Benchmark for Tb4GaSbS9 (Aea2)

Volume
- calculated, revPBE: 23.13 Å³/atom
- calculated, DFT-HSE06: 22.11 Å³/atom
- calculated, r2SCAN+rVV10: 21.8 Å³/atom
- calculated, DFT (LDA): 20.63 Å³/atom
- calculated, PBE0: 22.1 Å³/atom
- calculated, BEEF-vdW: 22.69 Å³/atom
- calculated, DFT-r2SCAN: 22.18 Å³/atom
- calculated, MS2: 21.78 Å³/atom
- calculated, B3LYP: 23.48 Å³/atom
- calculated, r2SCANh: 22.11 Å³/atom
- calculated, DFT-PBEsol: 21.24 Å³/atom
- calculated, BLYP: 24.14 Å³/atom
- calculated, PBE+D3: 21.44 Å³/atom
- calculated, DFT-PBE: 22.43 Å³/atom
- expt.: 21.94 Å³/atom (293 K, diffraction)

Band gap
- calculated, r2SCAN+U, with Tb³⁺ and U = 5 eV, on the r2SCAN structure: 2.46 eV
- expt.: 2.44 eV (orthorhombic)